MACE-MPA-0 (machine-learned potential) gives orthorhombic intermetallic TiRhCoNi (Pmmm, orthorhombic) a cell volume per atom of 12.7 A^3/atom.

r2SCAN+D3(BJ) predicts that trigonal indium gallium aluminum arsenide (InGaAlAs₃) (P3m1, trigonal) (+1.5% uniaxial strain along [0001]) has a cell volume per atom of 24.5 A^3/atom.

DFT (PBEsol) gives Ag3CuNi2Sn2 (Amm2) a cell volume per atom of 15.5 A^3/atom.

vdW-DF-cx predicts that SrSe (R3m) has a cell volume per atom of 30.4 A^3/atom. As measured, SrSe (Fm-3m) has a volume of 30.23 Å³/atom (diffraction).

DFT (r2SCAN) gives rhombohedral indium gallium aluminum phosphide (InGa₂AlP₄) (R3m, rhombohedral) a cell volume per atom of 21.7 A^3/atom.

AM05 predicts that trigonal Al2 In4 P3 Sb3 (P3m1, trigonal) has a cell volume per atom of 28.3 A^3/atom.

DFT (r2SCAN) predicts that monoclinic intermetallic V₄Pt (C2/m, monoclinic) has a cell volume per atom of 13.5 A^3/atom.

DFT (PBEsol) predicts that tetragonal hafnium palladium silver silicide (HfPdAgSi₂) (I-4m2, tetragonal) has a cell volume per atom of 15.8 A^3/atom.